Formula; Symmetry; Case; measured; Method; Volume [Å³/atom]
rock-salt ScSe; Fm-3m; -; volume 20.09 Å³/atom (diffraction); DFT (PBE); 20.6
CdPSe3; R-3; +2% biaxial strain in the (0001) plane; -; r2SCAN+D3(BJ); 25.4
stannic oxide; I-42d; -; SnO2 (P42/mnm): volume 11.92 Å³/atom (diffraction); MACE-MPA-0+D3(BJ) (machine-learned potential); 22.0
intermetallic Nb2Mo3; C2/m; +2% uniaxial strain along [100]; -; DFT (r2SCAN); 16.5
TlBiSeTe; R3m; -3% biaxial strain in the (0001) plane; -; DFT (PBEsol); 30.5
ordered In0.5Ga0.5N; R3m; -1% uniaxial strain along [0001]; -; DFT (PBEsol); 13.3
intermetallic NbAg; R-3m; -; -; PBE+rVV10L; 17.6
ZrSi2O6; C222; at 1.5 GPa; -; rigid-ion Morse (force field); 17.5